Computed values

Crystal; Symmetry; System; Method; Remark; Result; experiment
ditantalum silicide; I4/mcm, #140; Si-site Pd, 1 in 8; BEEF-vdW; doubtful: it includes the strain energy of another functional's geometry; substitution energy 1.47 eV; -
Ti2NbSn; Fm-3m; As substituting for Sn, 1 in 8; HSE06; -; density of states within about 0.4 eV of the Fermi level 0.543 states/eV per atom; -
lanthanum disulphide; Immm, #71; -; HSE06; -; formation energy -2.03 eV per atom; LaS2 (phase not stated): formation enthalpy -156.7 kcal/mol (298 K)
Ba2Zn2SiSn; P-6m2; -; PET-OMAD-S (machine-learned potential); -; "shear modulus (Hill average) 27.16 GPa; Young's modulus (Hill average) 66.66 GPa; elastic constant C11 87.91 GPa; elastic constant C12 25.08 GPa; elastic constant C13 23.73 GPa; elastic constant C33 54.69 GPa"; -
HfO4Sn (010) surface; P2/c, #13; 11.5 Å film; HSE06; -; calculated band gap 4.50 eV; -
PdSr; P21/m, #11; -; r2SCAN; -; density of states within about 0.4 eV of the Fermi level 0.327 states/eV per atom; -
gold (110) surface; C2/m, #12; 9.9 Å film; r2SCAN; -; surface energy 0.82 J/m²; Au (Fm-3m): mean surface energy 1.41 J/m² (at melting point, in vacuum, zero creep)
MgMn2O8; P-3m1, #164; two-dimensional crystal, 1 layer; LDA+U; doubtful; mean electron effective mass 4.73 electron masses; -
cadmium monoxide; I4/mcm, #140; -; MACE-MPA-0 (machine-learned potential); -; volume 17.9 Å³ per atom; CdO (Fm-3m): volume 12.94 Å³/atom (diffraction)
Ge8SiSn3; Cm, #8; Ge-site As (site 8 of 8), 1 in 24; r2SCAN; -; "lattice constant a 15.46 Å; lattice constant b 4.165 Å; lattice constant c 9.898 Å; mean distance from the doped site to its 4 nearest neighbours 2.616 Å; change in volume per atom 0.470 %"; -
KO4Pt2Rb; Amm2, #38; -; r2SCAN; -; density of states within about 0.2 eV of the Fermi level 0.572 states/eV per atom; -
Br2Cl4Cs2Te (100) surface; I4/mmm, #139; 3.8 Å film; r²SCAN+SOC; doubtful: it includes the strain energy of another functional's geometry; surface energy 0.12 J/m²; -
Ba2In (010) surface; Pnma, #62; 5.8 Å film; PET-OMat-S (machine-learned potential); -; surface energy 0.20 J/m²; -
MoNb2W; Fm-3m, #225; -; SevenNet-0 (machine-learned potential); -; "shear modulus (Hill average) 37.30 GPa; Young's modulus (Hill average) 106.3 GPa; elastic constant C11 292.4 GPa; elastic constant C12 208.1 GPa; elastic constant C44 34.37 GPa; Poisson's ratio (Hill average) 0.425"; -
LaCr4Al8; C2/m; Pb substituting for Al (14-fold site), 1 in 16; mBEEF; doubtful; "density of states within about 0.4 eV of the Fermi level 0.493 states/eV per atom; spin polarisation near the Fermi level -0.51 %; net spin moment of the cell 0.218 μB; largest spin moment on one atom 2.905 μB"; -
copper monoxide; Fm-3m, #225; -; PBEsol+DMFT; -; "largest lasting moment of a d shell in the paramagnet 0.923 μB; largest instantaneous moment of a d shell 0.963 μB"; -
Cu3Ni; R-3m, #166; -; HSE06; -; "elastic constant C33 236.3 GPa; elastic constant C44 32.24 GPa; Poisson's ratio (Hill average) 0.366; longitudinal speed of sound in a polycrystal 4.775 km/s; transverse speed of sound in a polycrystal 2.197 km/s; elastic Debye temperature 326.4 K"; -
NiAu2Zn; P4/mmm; neutral N interstitial, 32-atom cell, from the pure elements; r2SCAN; -; formation energy 1.87 eV; -
In7Pd3; Im-3m, #229; -; HISS; -; density of states within about 0.4 eV of the Fermi level 0.176 states/eV per atom; -
Cr2ScTe4 (001) surface; C2/m, #12; 6.1 Å film; LDA; doubtful; work function 5.14 eV; -
LaPt2Zn2 (100) surface; I4/mmm, #139; 4.0 Å film; r2SCAN; -; surface energy 1.22 J/m²; -
chalcopyrite copper thiogallate; -; Ga-site Au, 25% Au; vdW-DF3-opt1; -; "calculated widest gap near the Fermi level 0.399 eV; calculated gap between filled and empty levels 0.000 eV"; undoped CuGaS2 (I-42d): band gap 2.5 eV (10 K, free-exciton photoluminescence)
CuRu; -; (11-20)-oriented slab, about 8 Å thick, with Mn for the outermost Ru; BEEF-vdW; -; net magnetic moment 0.61 μB per atom; -
Ba2MgSeO6; Fm-3m; (110) surface, 11.2 Å film; HSE06; -; calculated band gap 2.71 eV; -